Computed values

Task: estimate the DFT (PBE) result for α-elemental chromium.
Answer: cell volume per atom 12 Å³ per atom
Experiment gives it a volume of 11.99 Å³/atom (diffraction).

Task: estimate the r2SCAN+D4 result for La₃Se₄ [I4̄3d, no. 220].
Answer: cell volume per atom 27 Å³ per atom
In experiments on it, the volume is 26.56 Å³/atom (diffraction).

Task: estimate the B3LYP result for tantalum nickel sulfide (Ta₂NiS₅) [Cmcm, no. 63] (remark: it relaxed far from the starting structure).
Answer: cell volume per atom 36 Å³ per atom

Q: What does optB86b-vdW give for BiRbGeS₄ [P2₁/c, no. 14]?
A: The cell volume per atom is 27 Å³ per atom.
Experimentally, it has a volume of 27.41 Å³/atom (153 K, diffraction).

Q: What does hybrid DFT (HSE06) give for Co₂Na₇O₆ [C2/c, no. 15]?
A: The cell volume per atom is 14 Å³ per atom.
Measurements on Co2Na7O6 (C2/c) find a volume of 14.47 Å³/atom (diffraction).

Task: estimate the DFT (r2SCAN) result for CdI2-type cobaltous bromide.
Answer: cell volume per atom 26 Å³ per atom

Q: What does B3LYP give for Cd₃Cs₂Te₄ [Ibam, no. 72]?
A: The cell volume per atom is 43 Å³ per atom.
In experiments on it, the volume is 37.08 Å³/atom (diffraction).

Q: What does PBE0 give for calcium magnesium silicide (CaMgSi) [Pnma, no. 62]?
A: The cell volume per atom is 23 Å³ per atom.
In experiments on it, the volume is 22.68 Å³/atom (100 K, diffraction).

Q: What does HSEsol give for manganomanganic oxide (Mn₃O₄) [I4₁/amd, no. 141]?
A: The cell volume per atom is 11 Å³ per atom.
Experimentally, it has a volume of 11.22 Å³/atom (diffraction).

Task: estimate the DFT (r2SCAN) result for cyanospinel potassium mercuricyanide.
Answer: cell volume per atom 24 Å³ per atom
Measurements on it find a volume of 23.61 Å³/atom (diffraction).

Task: estimate the DFT (r2SCAN) result for gadolinium scandium oxide (GdScO₃) [Pnma, no. 62].
Answer: cell volume per atom 13 Å³ per atom
Measurements on GdScO3 (Pnma) find a volume of 12.47 Å³/atom (diffraction).

Q: What does DFT (r2SCAN) give for SrHfO3 [Pnma]?
A: The cell volume per atom is 14 Å³ per atom.

Task: estimate the hybrid DFT (HSE06) result for PbCl2-type thorium disulphide [Pnma, no. 62].
Answer: cell volume per atom 22 Å³ per atom
Experiment gives it a volume of 22.29 Å³/atom (diffraction).

Task: estimate the RPBE result for ordered Ba₀.₆Sr₀.₄TiO₃ [C2/m, no. 12].
Answer: cell volume per atom 13 Å³ per atom

Q: What does r2SCAN+D3 give for triiron aluminide (Fe₃Al) [Fm3̄m, no. 225]?
A: The cell volume per atom is 12 Å³ per atom.

Q: What does RPBE give for Zr₅Ge₃ [P6₃/mcm, no. 193]?
A: The cell volume per atom is 20 Å³ per atom.

Task: estimate the r2SCAN+rVV10 result for EuBiW2O9 [Pnma].
Answer: cell volume per atom 14 Å³ per atom
As measured, it has a volume of 13.99 Å³/atom (293 K, diffraction).

Task: estimate the r2SCAN+rVV10 result for HfAu2 [I4/mmm].
Answer: cell volume per atom 18 Å³ per atom

Q: What does vdW-DF3-opt2 give for MgCu2-type Mo₂Hf?
A: The cell volume per atom is 18 Å³ per atom.
When it is measured, the volume is 17.97 Å³/atom (diffraction).

Task: estimate the revPBE result for LaPdBi [F-43m].
Answer: cell volume per atom 29 Å³ per atom

Task: estimate the r2SCAN-L result for KAg2SbS3 [P-1].
Answer: cell volume per atom 25 Å³ per atom
In experiments on it, the volume is 24.70 Å³/atom (293 K, diffraction).

Task: estimate the revPBE result for xenotime-type lutetium(III) phosphate.
Answer: cell volume per atom 12 Å³ per atom
In the lab, LuPO4 (I41/amd) shows a volume of 11.40 Å³/atom (diffraction).

Q: What does revPBE give for NdPt2 [Fd-3m]?
A: The cell volume per atom is 20 Å³ per atom.
In experiments on NdPt2 (Fd-3m), the volume is 18.98 Å³/atom (diffraction).

Q: What does r2SCAN+D3 give for cubic silicon hexaboride (remark: D3 may have made this false)?
A: The cell volume per atom is 10 Å³ per atom.
When it is measured, the volume is 10.06 Å³/atom (diffraction).